Simulation summary

Formula; Symmetry; System; Functional; Remark; Result; experiment
H₄SnN₂F₂; No. 12; shear strain of +2.25% between the [001] and [010] directions; GLLB-SC; -; computed band-gap energy 5.4 eV; -
GeSiO4; Fmmm; at 16 GPa; r²SCAN; -; "unit-cell parameter a 5.371 angstrom; b lattice parameter 12.16 angstrom; cell length c 12.59 angstrom; calculated density 2.661 g/cm³; mean nearest-neighbour distance 1.593 angstrom; minimum first-shell coordination distance d_min of O 1.561 angstrom"; -
FeNiGe₂; No. 26; (001) plane strained biaxially by -0.75%; PBEsol; -; net spin moment 0.3 μ_B/atom; -
Ba2ZrSnO6; P4/mmm; -; PBEsol; -; "unit-cell parameter a 4.166 angstrom; cell length c 8.260 angstrom; calculated density 6.726 g/cm³; mean nearest-neighbour distance 2.238 angstrom; minimum first-shell coordination distance d_min of Sn 2.047 angstrom; largest Sn–ligand distance in the first coordination shell 2.083 angstrom"; -
InAlO₃; No. 161; -; PBEsol; -; bulk modulus B0 181 GPa; -
Nb₄Zn₃Ga₆Si₃; No. 25; -; PBEsol; -; "unit-cell parameter a 3.688 angstrom; b lattice parameter 7.396 angstrom; cell length c 8.740 angstrom; calculated density 7.455 g/cm³; mean nearest-neighbour distance 2.607 angstrom"; -
Cd₂HgS₂Se; No. 44; -; PBE; -; "GH 15.84 GPa; Young's modulus E in the Hill approximation 42.96 GPa"; -
InAsS₂; No. 187; -; r²SCAN; doubtful: it includes the strain energy of another functional's geometry; formation energy per atom 0.1 eV/atom; -
VTa₂NbC₄; No. 25; [100] axis strained uniaxially by -0.75%; r²SCAN+rVV10; doubtful: the average over energy may be far from the value at the Fermi level itself, and can even change the other way; electronic DOS in a window of about ±0.2 eV centered on the Fermi energy 0.396 states/eV per atom; -
NbTe₂; -; two-dimensional (2D) nanosheet; LDA; -; vacuum work function 4.9 eV; -
trigonal Se; No. 154; at 2 GPa; r²SCAN+D3(BJ); -; ΔV/V -9.586 %; -
Ni4Sb3S5; R3; -; r²SCAN; -; volume 17 Å3/atom; -
InSbSeTe₂; -; two-dimensional (2D) nanosheet; PBE; -; directional harmonic mean hole mass ⟨1/mh*⟩⁻¹ 0.307 m_e; -
Sr₂HfTaO₆; No. 123; shear strain of +6.75% between the [001] and [110] directions; PBE; -; "mean nearest-neighbour distance 2.198 angstrom; minimum first-shell coordination distance d_min of O 2.026 angstrom; largest O–ligand distance in the first coordination shell 2.088 angstrom"; -
TaCr2; P63/mmc; at 5 GPa; PBEsol; -; volume 13 Å3/atom; TaCr2 (P63/mmc) at ambient pressure: volume 14.11 Å³/atom (diffraction)
MgZn₂O₃; No. 8; (001) plane strained biaxially by +0.75%; LDA; -; volume 11 Å3/atom; -
B₂NAs; No. 156; lattice fixed to that of B₂NP; LAK; -; electronic DOS in a window of about ±0.4 eV centered on the Fermi energy 0.208 states/eV per atom; -
Mg6AuAg; I4/mmm; -; PBEsol; -; "electronic DOS in a window of about ±0.4 eV centered on the Fermi energy 0.338 states/eV per atom; relative energy vs. the P4/mmm ordering with 33% heteroatomic pairs 2.828 meV/atom"; -
SnZnO2; P4mm; -; PBE+D3(BJ); doubtful: the cell is unstable against strain in DFT; "C11 90.61 GPa; C12 83.84 GPa; C13 9.58 GPa; C33 20.37 GPa; C44 -5.14 GPa"; -
ordered Ge₁.₅Si₁.₅N₄; No. 5; -; MACE-MPA-0 (machine-learned potential); -; "GH 116.8 GPa; Young's modulus E in the Hill approximation 295.6 GPa"; -
AgSi₄; No. 69; -; PBEsol; -; "electronic DOS in a window of about ±0.4 eV centered on the Fermi energy 0.331 states/eV per atom; largest normal-mode wavenumber at the simulation cell's Brillouin-zone center 451.2 cm⁻¹"; -
CdP₂; No. 98; shear strain of +4.5% between the [110] and [001] directions; PBEsol; -; "E(ε) − E(0) 5.768 meV/atom; tangential stress 1.880 GPa"; -
Ta₃VO₈; No. 10; (001) plane strained biaxially by -1%; r²SCAN; -; volume 12 Å3/atom; -
LaYH2O4; Pm; -; PBE; -; volume 12 Å3/atom; -
SnPtS4; P2/m; -2.25% biaxial strain in the (001) plane; HSE06@PBE; -; computed smallest valence-to-conduction band gap at the same k-point 1.523 eV; -
Mn2PtPd5; P4/mmm; +0.8% biaxial strain in the (110) plane; PBEsol; -; net spin moment 1.1 μ_B/atom; -
Ta₄Co₇Cu; No. 12; (100) plane strained biaxially by +0.5%; EAM (force field); -; "E(ε) − E(0) 0.629 meV/atom; avg. in-plane stress (+ = tension) 1.517 GPa"; -
SnHfSiO₆; No. 3; (001) plane strained biaxially by +1%; PBE; -; "E(ε) − E(0) 0.966 meV/atom; avg. in-plane stress (+ = tension) 0.880 GPa"; -
HfPdSe₄; No. 10; (100) plane strained biaxially by +3%; LAK; doubtful; electronic DOS in a window of about ±0.2 eV centered on the Fermi energy 0.145 states/eV per atom; -
ordered In₀.₂₅Ga₀.₅Al₀.₂₅Sb; No. 160; [112̄0] axis strained uniaxially by -1%; PBEsol; -; computed band-gap energy 0.0 eV; -
PdPtGeSi; No. 6; at 5 GPa; PBE; -; "largest Pt–ligand distance in the first coordination shell 3.075 angstrom; ΔV/V -3.176 %"; -
CuCd; No. 221; -; PBEsol; without LO-TO splitting; maximum zone-center phonon frequency (no LO-TO splitting) 169 cm⁻¹; -